First-principles data

- MgCu$_{2}$GeTe$_{3}$Se in Cm, on the lattice of MgCu2SiTe3Se: GGA-PBEsol calculated E$_{gap}$ 0.17 eV
- CsCuC$_{2}$ in P4$_{2}$/mmc, -0.75% uniaxial strain along [110]: PBEsol+SOC calculated E$_{gap}$ 1.67 eV
- quaternary Heusler MnCoNiSn, -0.5% biaxial strain in the (001) plane: HSE calculated E$_{gap}$ 0.00 eV
- HfSe in P4/nmm: HSE06+D3(BJ) calculated E$_{gap}$ 0.00 eV
- LiScRhP in F$\bar{4}$3m: HSE calculated E$_{gap}$ 1.20 eV
- HfPtGe in P$\bar{6}$2m: GGA-PBEsol calculated E$_{gap}$ 0.00 eV
- NaLiO$_{2}$ in P$\bar{6}$m2: GGA-PBEsol calculated E$_{gap}$ 1.61 eV
- γ''-NbNi$_{3}$: LAK calculated E$_{gap}$ 0.00 eV
- monoclinic barium bismuth oxide in C2/m, +2% biaxial strain in the (001) plane: HSE calculated E$_{gap}$ 0.65 eV
- Mo$_{2}$Cu in I4/mmm, on the lattice of Mo2Al: r2SCAN-L calculated E$_{gap}$ 0.00 eV
- SnPS$_{3}$ in R$\bar{3}$: DD-r2SCANH calculated E$_{gap}$ 2.33 eV
- Sr5Sb2OTe in P4/mmm: HSE calculated E$_{gap}$ 1.51 eV
- Hf$_{3}$Zn$_{2}$In in P4/mmm: HSE calculated E$_{gap}$ 0.00 eV
- Zn2SiGeN4 in Pc: rev-vdW-DF2 calculated E$_{gap}$ 2.76 eV
- Ba$_{5}$Nb$_{4}$O$_{15}$ in P$\bar{3}$m1: r2SCAN+D3(BJ) calculated E$_{gap}$ 3.21 eV; vs measured: band gap = 3.59 eV (powder, UV-vis diffuse reflectance)
- LaRh$_{3}$Al$_{2}$ in P6/mmm, on the lattice of LaAg3Al2: HSE12s+SOC calculated E$_{gap}$ 0.00 eV
- SnGeS$_{4}$ in I$\bar{4}$, +1.5% biaxial strain in the (100) plane: HSE calculated E$_{gap}$ 3.33 eV
- V$_{5}$Mo$_{2}$ in I4/mmm, at 2.5 GPa: vdW-DF3-opt1 calculated E$_{gap}$ 0.00 eV
- Pb$_{3}$MgGeTe$_{5}$ in R3m: PBEsol0 calculated E$_{gap}$ 1.40 eV
- FrAgCu$_{2}$Se$_{2}$ in C2/m, +1% biaxial strain in the (010) plane: GGA-PBEsol calculated E$_{gap}$ 1.51 eV
- ZnO in F-43m, -0.8% uniaxial strain along [110]: HSE calculated E$_{gap}$ 2.37 eV; vs measured: unstrained ZnO (zinc blende, F-43m): band gap = 3.27 eV
- VCr$_{3}$W$_{2}$ in Amm2: LAK calculated E$_{gap}$ 0.00 eV
- zinc-blende indium(III) phosphide in F$\bar{4}$3m, +1.2% shear strain between [110] and [001]: HSE calculated E$_{gap}$ 1.35 eV; vs measured: unstrained InP (zincblende, F-43m): band gap = 1.34 eV (300 K, direct)
- Sr$_{2}$CaPbS$_{4}$ in P2/m: DD-r2SCANH calculated E$_{gap}$ 3.67 eV